TaMo3S5Se3 (Pm) / vdW-DF-cx / density of states within about 0.4 eV of the Fermi level: 0.234 states/eV per atom
tantalum (No. 229) / PET-OMAD-S (machine-learned potential) / bulk modulus: 177 GPa [experimental value: bulk modulus 200 GPa (298 K, isothermal)]
vanadium disilicide, slab model of the (0001) surface, ≈10-Å-thick layer / WC / density of states within about 0.2 eV of the Fermi level: 0.691 states/eV per atom / spin polarisation near the Fermi level: -7.83 % / largest spin moment on one atom: 0.845 μB
Zr2CO (No. 123), (1 1 0) facet, 6.9 Å thick / DFT-r2SCAN / density of states within about 0.2 eV of the Fermi level: 0.364 states/eV per atom
KNa5S6 (potassium sodium sulfide) (No. 38), neutral sodium on the sulfur site (site 1 of 2), 36-site supercell, all Δμ = 0 relative to the elemental phases / MACE-MPA-0+D3(BJ) (machine-learned potential) / formation energy: 0.11 eV
MnNbP2 (manganese niobium phosphide) (No. 164), (10-10) facet, 5.6 Å thick / DFT-PBEsol / magnetic moment: 0.76 μB/atom
Janus PtSSe (P3m1), sheet, 5 layers / DFT (LDA) (remark: doubtful) / density of states within about 0.2 eV of the Fermi level: 0.171 states/eV per atom
MgCdZnO3 (magnesium cadmium zinc oxide) (No. 156), substitutional bismuth on the magnesium site, biaxial ε∥ = -1% on (0001), doping level 1/4 / DFT-PBEsol / lattice constant a: 3.068 Å / lattice constant c: 8.119 Å / mean distance from the doped site to its 6 nearest neighbours: 2.291 Å / change in volume per atom: 4.603 %
zinc-blende indium nitride, (1 1 0) facet, 8.9 Å thick / DFT-PBE / mean distance to the nearest neighbour: 2.143 Å / distance between the film's outermost nuclei: 7.253 Å / shortest distance between two atoms: 2.086 Å
Fe6Co5Ni intermetallic (No. 65), (0 1 0) facet, 11.9 Å thick / DFT-r2SCAN / work function: 4.89 eV
SnSSe (No. 186), substitutional arsenic on the selenium site, (0001) biaxial strain ε∥ = +0.75% (ordered-cell indexing), 1 of 8 sublattice sites / r²SCAN+D3(BJ) (remark: doubtful: the moment doesn't fit the electron count, so bands are partly filled on this k-mesh) / net spin moment of the cell: 0.843 μB / largest spin moment on one atom: 0.179 μB
TiGeO4 (No. 65) / DFT-PBEsol / lattice constant a: 6.405 Å / lattice constant b: 6.431 Å / lattice constant c: 2.893 Å / density: 5.142 g/cm³ / mean distance to the nearest neighbour: 1.913 Å / shortest distance between two atoms: 1.898 Å
alpha-silver gallium oxide, (11-20) facet, 4.5 Å thick / HSE06@PBE / ionization potential: 6.32 eV
kieserite-type MgH2SeO5 (No. 15), substitutional sulfur on the selenium site, 1 in every 4 substituted / PET-MAD-S 1.6+D3(BJ) (machine-learned potential) / substitution energy: -3.51 eV
Cs2HfCl6 (Fm-3m) / vdW-DF-cx / calculated widest gap near the Fermi level: 4.126 eV / calculated gap between filled and empty levels: 4.126 eV [experimental value: optical gap 5.6 eV (powder, photoluminescence excitation maximum of the intrinsic 375 nm emission)]
In2GaAs3 (indium gallium arsenide) (No. 156), substitutional antimony on the arsenic site (site 2 of 6), 1 in every 18 substituted / DFT-PBEsol / substitution energy: 0.46 eV
Ga3SbS4 (No. 139), (1 0 0) facet, 5.5 Å thick / DFT-PBE / mean distance to the nearest neighbour: 2.523 Å / distance between the film's outermost nuclei: 2.847 Å / shortest distance between two atoms: 2.475 Å
W2Mo3 (C2/m), (100) surface, 12.8 Å film / DFT-PBEsol / mean distance to the nearest neighbour: 2.616 Å / distance between the film's outermost nuclei: 11.19 Å / shortest distance between two atoms: 2.514 Å
Ga3AlB2P6 (Cm) / DFT-r2SCAN / formation energy: -0.37 eV/atom
PtSn4 intermetallic (No. 68), (0 0 1) facet, 9.6 Å thick / DFT-PBEsol / surface energy: 0.80 J/m2
MgZnScAl3O8 (No. 160) / rigid-ion Morse (force field) / transverse speed of sound in a polycrystal: 4.503 km/s / elastic Debye temperature: 695.8 K
CdSiAs2 (R3m) / DFT-PBE / formation energy: 0.04 eV/atom [experimental value: CdSiAs2 (I-42d): formation enthalpy -74.5 kJ/mol]
Cu, (001) film, about 11 Å thick, with Pd for the outermost Cu / WC / density of states within about 0.2 eV of the Fermi level: 0.531 states/eV per atom
rhombohedral antimony, (0001) facet, 14.7 Å thick / WC (remark: doubtful: it includes the strain energy of another functional's geometry) / surface energy: 0.27 J/m2
Sc2TiSiO7 (No. 8), neutral scandium vacancy, 33-site supercell, all Δμ = 0 relative to the elemental phases / DFT-r2SCAN (remark: doubtful: it includes the strain energy of another functional's geometry) / formation energy: 14.83 eV
2H-tin disulfide, substitutional antimony on the tin site, 1 in every 9 substituted / HSE06+D3(BJ) / calculated gap between filled and empty levels: 0.146 eV / largest spin moment on one atom: 0.191 μB
Cu2Zn intermetallic (No. 12), (1 0 0) facet, 3.9 Å thick / DFT (LDA) / work function: 4.36 eV
Al4C2Si, (11-20) film, about 7 Å thick (on the ordered crystal's own axes), with Ge for the outermost Si / DFT-PBEsol / ionization potential: 4.18 eV
GaNbSi2 (gallium niobium silicide) (No. 4), (0 0 1) facet, 10.0 Å thick / DFT-PBEsol / work function: 4.41 eV
Pd4Au3Ag2In3 intermetallic (No. 44), (0 1 0) facet, 12.6 Å thick / DFT-PBE / work function: 4.39 eV
Zr2Fe intermetallic (No. 140), (1 0 1) facet, 4.2 Å thick / WC (remark: doubtful: it includes the strain energy of another functional's geometry) / surface energy: 2.00 J/m2
Li4TaNb3O12 (lithium tantalum niobium oxide) (No. 146) / DFT-PBEsol / hole mass (harmonic mean over directions): 2.157 m_e / energy of mixing from LiNbO3 and LiTaO3 in the R3c structure: 1.275 meV/atom